{"formula": "Ni6PdIr2Mn3", "sg": "Pmm2, #25", "xc": "HSEsol", "calculated band gap [eV]": 0.00}
{"formula": "ordered ZnP0.5Sb1.5", "sg": "Cmc21, #36", "xc": "GGA-PBEsol", "formation energy [eV/atom]": 0.10}
{"formula": "InTlSe", "sg": "C2/m, #12", "xc": "r²SCAN", "formation energy [eV/atom]": -0.42}
{"formula": "RhSn2", "sg": "Cmce", "case": "+1% uniaxial strain along [100]", "xc": "PET-MAD-S 1.6 (machine-learned potential)", "volume [Å³/atom]": 20.5, "expt.": "unstrained RhSn2 (I4/mcm): volume = 19.37 Å³/atom (diffraction)"}
{"formula": "MnRb2Br4", "sg": "Fmmm, #69", "case": "-2% [001] uniaxial strain", "xc": "r²SCAN", "volume [Å³/atom]": 34.2}
{"formula": "MoW2SiC4", "sg": "P3m1, #156", "case": "30% unlike-species pairs, P3m1 ordering", "xc": "GGA-PBEsol", "density of states within about 0.4 eV of the Fermi level [states/eV per atom]": 0.506, "highest zone-centre vibration of the computed cell [cm⁻¹]": 765.0, "energy relative to the P3m1 order with 20% unlike pairs [meV/atom]": -0.075}
{"formula": "Ga3Ni4Ge", "sg": "R3, #146", "xc": "r²SCAN", "volume [Å³/atom]": 12.3}
{"formula": "dolomite (MgCaC2O6)", "case": "uniaxial strain ∥ [11-20]: +1.6%, transverse dimensions constant", "xc": "r²SCAN", "energy relative to the unstrained cell [meV/atom]": 1.755, "uniaxial stress, positive in tension [GPa]": 3.244}
{"formula": "Ga2In", "sg": "I4/mmm, #139", "case": "+2% [100] uniaxial strain", "xc": "HSE", "remark": "doubtful: differences from other cells or methods may come from unequal k-meshes, smearings or other settings", "volume [Å³/atom]": 21.2}
{"formula": "Sb2TeSe2", "sg": "C2/m", "xc": "r2SCAN+D3(BJ)", "lattice constant a [Å]": 20.10, "lattice constant b [Å]": 4.113, "lattice constant c [Å]": 7.103, "density [g/cm³]": 6.045, "mean distance to the nearest neighbour [Å]": 2.839, "β of the conventional cell [°]": 98.20}
{"formula": "C9H5N", "sg": "P-1", "case": "-0.75% biaxial strain in the (001) plane", "xc": "r2SCAN+D3(BJ)", "mean electron effective mass [m_e]": 1.34}
{"formula": "Ga5AlN5As", "sg": "P3m1, #156", "case": "under 6 GPa", "xc": "r2SCAN+rVV10", "remark": "doubtful: the k-mesh, or the interpolation on it, may be too coarse", "density of states within about 0.4 eV of the Fermi level [states/eV per atom]": 0.088}
{"formula": "ScCaS2", "sg": "R-3m, #166", "xc": "PET-OMAD-S (machine-learned potential)", "shear modulus (Hill average) [GPa]": 50.74, "Young's modulus (Hill average) [GPa]": 126.3, "elastic constant C11 [GPa]": 145.4, "elastic constant C12 [GPa]": 41.76, "elastic constant C13 [GPa]": 58.40, "elastic constant C33 [GPa]": 135.1}
{"formula": "COSe", "sg": "R3m, #160", "xc": "r2SCAN+D4", "volume [Å³/atom]": 22.7}
{"formula": "chalcopyrite cadmium germanium diarsenide", "case": "-1.2% biaxial strain parallel to (100)", "xc": "vdW-DF-C09", "calculated band gap [eV]": 0.00, "expt.": "unstrained CdGeAs2 (I-42d): band gap = 0.52 eV (298 K)"}
{"formula": "C18H10Cl2O2S2", "sg": "P-1, #2", "case": "+0.75% [100] uniaxial strain", "xc": "DD-PBE0", "calculated band gap [eV]": 2.93, "expt.": "unstrained C18H10Cl2O2S2 (P-1): optical gap = 2.08 eV (295 K, optical spectroscopy)"}
{"formula": "Rh6Pt", "sg": "C2/m", "case": "-0.8% uniaxial strain along [010]", "xc": "GGA-PBEsol", "density of states within about 0.2 eV of the Fermi level [states/eV per atom]": 1.365, "energy relative to the unstrained cell [meV/atom]": 0.865, "uniaxial stress, positive in tension [GPa]": -2.558}
{"formula": "AgGaO2", "sg": "Pna21", "case": "-0.5% biaxial strain in the (100) plane", "xc": "HSE", "onset of strong absorption (10 per μm) [eV]": 3.612, "reflectance at 589 nm [%]": 15.84, "refractive index at 589 nm": 2.292, "extinction coefficient at 589 nm": 0.238, "refractive index at 193 nm": 2.007, "extinction coefficient at 193 nm": 0.539}
{"formula": "ZnIr2Fe", "sg": "P4/mmm, #123", "xc": "WC", "density of states within about 0.4 eV of the Fermi level [states/eV per atom]": 0.864, "largest spin moment on one atom [μB]": 2.317}
{"formula": "B2 NiMn", "xc": "HSE", "calculated band gap [eV]": 0.00, "expt.": "NiMn (L1_0, P4/mmm): band gap = 0 eV (a metal, no gap)"}
{"formula": "SnIn2Au5", "sg": "I4/mmm, #139", "xc": "r²SCAN", "volume [Å³/atom]": 20.1}
{"formula": "Cu2Ag3Co", "sg": "C2/m, #12", "case": "spin spiral, turn angle 120°", "xc": "GGA-PBEsol", "largest spin moment on one atom [μB]": 1.470, "density of states within about 0.4 eV of the Fermi level [states/eV per atom]": 0.782}
{"formula": "Ba2CoZnO2S2", "sg": "P3m1", "case": "on the lattice of Sr2CoZnO2S2", "xc": "B3PW91", "onset of strong absorption (10 per μm) [eV]": 3.605, "reflectance at 589 nm [%]": 13.51, "refractive index at 589 nm": 2.162, "extinction coefficient at 589 nm": 0.000, "refractive index at 193 nm": 2.665, "extinction coefficient at 193 nm": 0.390}
{"formula": "Pt4ScEu3", "sg": "P4/mmm, #123", "xc": "HSE03", "density of states within about 0.2 eV of the Fermi level [states/eV per atom]": 0.388, "spin polarisation near the Fermi level [%]": 28.38, "largest spin moment on one atom [μB]": 6.951}
{"formula": "SnMg4Se2Te3", "sg": "R3m, #160", "xc": "PET-OMAD-S (machine-learned potential)", "volume [Å³/atom]": 24.5}
{"formula": "C4H12I4N2", "sg": "P-1, #2", "case": "under 3 GPa", "xc": "GGA-PBEsol", "volume [Å³/atom]": 12.1, "expt.": "C4H12I4N2 (P-1) at ambient pressure: volume = 14.74 Å³/atom (295 K, diffraction)"}
{"formula": "Al4Ir6Rh3Ag3", "sg": "Cm, #8", "case": "in the unit cell of Ag3Rh3Co6Al4", "xc": "HSE", "calculated band gap [eV]": 0.00}
{"formula": "B20 SnRh", "case": "under 3 GPa", "xc": "GGA-PBEsol", "density of states within about 0.2 eV of the Fermi level [states/eV per atom]": 0.277}
{"formula": "ordered Cd0.2Hg0.8S", "sg": "I-4, #82", "xc": "Stillinger-Weber (force field)", "bulk modulus [GPa]": 67}
{"formula": "ordered SnSe0.75Te0.25", "sg": "Cmmm, #65", "case": "+2.4% biaxial strain parallel to (010)", "xc": "PET-OMat-S (machine-learned potential)", "volume [Å³/atom]": 30.3}
{"formula": "Ni5Mn4", "sg": "I4/mmm, #139", "xc": "GGA-PBEsol", "remark": "not the ground state; doubtful", "density of states within about 0.2 eV of the Fermi level [states/eV per atom]": 1.122}
{"formula": "PbMoF6", "sg": "I4/m", "xc": "LDA", "remark": "doubtful: it includes the strain energy of another functional's geometry", "formation energy [eV/atom]": -2.51}